Calculated properties

DFT-PBEsol run on CoCu3 (P-6m2, No. 187) finished: density ρ = 9.374 g/cm³, average distance from each atom to its closest neighbor = 2.481 Å, length of lattice vector a = 2.481 Å, lattice parameter c = 8.291 Å, average of the 12 shortest interatomic distances from the Co site = 2.495 Å
DFT-PBE run on ordered Al1.5Ga0.5O3 (R32, No. 155), ordering with R32 symmetry, 46% of pairs unlike finished: density ρ = 4.530 g/cm³, average distance from each atom to its closest neighbor = 1.881 Å, length of lattice vector a = 4.864 Å, lattice parameter c = 26.47 Å
DFT-PBE run on LaLuAl2O6 (Pmma), Pmma order with 67% unlike pairs finished: density ρ = 7.261 g/cm³, average distance from each atom to its closest neighbor = 1.986 Å, length of lattice vector a = 7.513 Å, b-axis lattice constant = 5.309 Å, lattice parameter c = 5.319 Å
DFT-PBE run on Ba2NbO6Sb (Amm2, No. 38) finished: density ρ = 5.756 g/cm³, average distance from each atom to its closest neighbor = 2.094 Å, length of lattice vector a = 8.280 Å, b-axis lattice constant = 6.375 Å, lattice parameter c = 6.398 Å, average of the 6 shortest interatomic distances from the Sb site = 2.288 Å
DFT (r2SCAN) run on TiAl3C3 (P63/mmc) finished: density ρ = 3.583 g/cm³, average distance from each atom to its closest neighbor = 2.030 Å, length of lattice vector a = 3.294 Å, lattice parameter c = 16.26 Å, average of the 6 shortest interatomic distances from the Ti site = 2.341 Å
DFT-PBE run on As3GaIn2 (Cm, No. 8) finished: density ρ = 5.263 g/cm³, average distance from each atom to its closest neighbor = 2.568 Å, length of lattice vector a = 15.86 Å, b-axis lattice constant = 4.258 Å, lattice parameter c = 10.18 Å, conventional unit cell angle β = 105.7 °
DFT-PBE run on CdHgSe2 (Pmn21) finished: density ρ = 6.469 g/cm³, average distance from each atom to its closest neighbor = 2.691 Å, length of lattice vector a = 4.410 Å, b-axis lattice constant = 8.809 Å, lattice parameter c = 6.223 Å, average of the 4 shortest interatomic distances from the Se site = 2.698 Å
r2SCAN+D3(BJ) run on BiS3Sb (Cm, No. 8) finished: density ρ = 5.623 g/cm³, average distance from each atom to its closest neighbor = 2.702 Å, length of lattice vector a = 18.80 Å, b-axis lattice constant = 3.946 Å, lattice parameter c = 13.06 Å, conventional unit cell angle β = 128.6 °
DFT-PBEsol run on ordered Si1.5Ge0.5C (P3m1, No. 156) finished: density ρ = 3.863 g/cm³, smallest first-neighbour distance of silicon = 1.868 Å
DFT-PBE run on GaMnNi2 (Fm-3m, No. 225), (001) in-plane biaxial strain of +0.5% finished: density ρ = 8.202 g/cm³, average distance from each atom to its closest neighbor = 2.515 Å, smallest first-neighbour distance of gallium = 2.515 Å, maximum distance from Ga to its first-shell neighbors = 2.515 Å, lattice strain Δd/d0 of the (001) planes = -0.974 % [experimental value: unstrained GaMnNi2 (L21, Fm-3m): density = 8.09 g/cm³ (powder, X-ray density from cell 5.835 A, X-ray diffraction)]
DFT-PBEsol run on I3NaPb (Pm-3m, No. 221) finished: density ρ = 4.257 g/cm³, average distance from each atom to its closest neighbor = 3.357 Å, length of lattice vector a = 6.200 Å, average of the 12 shortest interatomic distances from the Na site = 4.384 Å
DFT-PBEsol run on palladinite (palladium monoxide) finished: density ρ = 8.272 g/cm³, average distance from each atom to its closest neighbor = 2.021 Å, length of lattice vector a = 3.033 Å, lattice parameter c = 5.344 Å, average of the 4 shortest interatomic distances from the Pd site = 2.021 Å [experimental value: density = 8.3 g/cm³, a = 3.04 Å (B17 type)]
DFT-PBE run on AgAl5 (P2/m, No. 10) finished: density ρ = 4.016 g/cm³, average distance from each atom to its closest neighbor = 2.828 Å, length of lattice vector a = 4.962 Å, b-axis lattice constant = 2.917 Å, lattice parameter c = 6.936 Å, conventional unit cell angle β = 90.15 °
DFT-PBEsol run on InN2W (P63/mmc, No. 194) finished: density ρ = 11.08 g/cm³, average distance from each atom to its closest neighbor = 2.232 Å, length of lattice vector a = 2.953 Å, lattice parameter c = 12.97 Å, average of the 6 shortest interatomic distances from the In site = 2.650 Å
PBE+D3(BJ) run on H2LiN (P42/ncm, No. 138) finished: density ρ = 1.369 g/cm³, average distance from each atom to its closest neighbor = 1.291 Å, length of lattice vector a = 3.564 Å, lattice parameter c = 8.769 Å, shortest interatomic distance involving Li = 2.069 Å [experimental value: H2LiN (I-4): density = 1.21 g/cm³]
DFT-PBEsol run on BaCdF4 (R-3m, No. 166) finished: density ρ = 5.596 g/cm³, average distance from each atom to its closest neighbor = 2.381 Å, length of lattice vector a = 4.125 Å, average of the 8 shortest interatomic distances from the Cd site = 2.412 Å
DFT-PBE run on Co2PtRuSi4 (R-3m, No. 166) finished: density ρ = 8.714 g/cm³, average distance from each atom to its closest neighbor = 2.457 Å, length of lattice vector a = 4.002 Å, lattice parameter c = 21.69 Å, average of the 8 shortest interatomic distances from the Pt site = 2.602 Å
PBE+D3(BJ) run on NbS8VW2 (Pmm2, No. 25) finished: density ρ = 6.081 g/cm³, average distance from each atom to its closest neighbor = 2.389 Å, length of lattice vector a = 3.190 Å, b-axis lattice constant = 11.88 Å, lattice parameter c = 5.534 Å, average of the 6 shortest interatomic distances from the Nb site = 2.441 Å
DFT-PBE run on Li2Pd3SSe8 (R-3m, No. 166) finished: density ρ = 5.410 g/cm³, average distance from each atom to its closest neighbor = 2.531 Å, length of lattice vector a = 7.660 Å, lattice parameter c = 18.07 Å, mean first-shell distance ⟨R⟩ for the Se site = 2.544 Å
DFT (r2SCAN) run on potassium hexafluororhodate(IV) (K2RhF6) (P-3m1, No. 164) finished: density ρ = 3.757 g/cm³, average distance from each atom to its closest neighbor = 2.116 Å, length of lattice vector a = 5.716 Å, lattice parameter c = 4.610 Å, average of the 6 shortest interatomic distances from the Rh site = 1.919 Å [experimental value: a = 5.74, c = 4.65 Å]
DFT-PBE run on AuCoP2Ti2 (Pmn21, No. 31) finished: density ρ = 8.033 g/cm³, average distance from each atom to its closest neighbor = 2.425 Å, length of lattice vector a = 3.480 Å, b-axis lattice constant = 6.715 Å, lattice parameter c = 7.318 Å, mean first-shell distance ⟨R⟩ for the Ti site = 2.894 Å
DFT-PBE run on Al3Ga2N6Sc (Cm, No. 8) finished: density ρ = 4.156 g/cm³, average distance from each atom to its closest neighbor = 1.932 Å, length of lattice vector a = 11.69 Å, b-axis lattice constant = 3.219 Å, lattice parameter c = 7.640 Å, conventional unit cell angle β = 103.8 °
DFT-PBEsol run on ordered Al0.5Ga0.5N (P4/mmm, No. 123) finished: density ρ = 5.834 g/cm³, average distance from each atom to its closest neighbor = 2.070 Å, length of lattice vector a = 2.927 Å, lattice parameter c = 4.143 Å, average of the 6 shortest interatomic distances from the Al site = 2.070 Å
r2SCAN+D3(BJ) run on Nb2ReS8Ta (P2/m, No. 10) finished: density ρ = 5.866 g/cm³, average distance from each atom to its closest neighbor = 2.439 Å, length of lattice vector a = 5.729 Å, b-axis lattice constant = 3.311 Å, lattice parameter c = 12.23 Å, conventional unit cell angle β = 98.82 °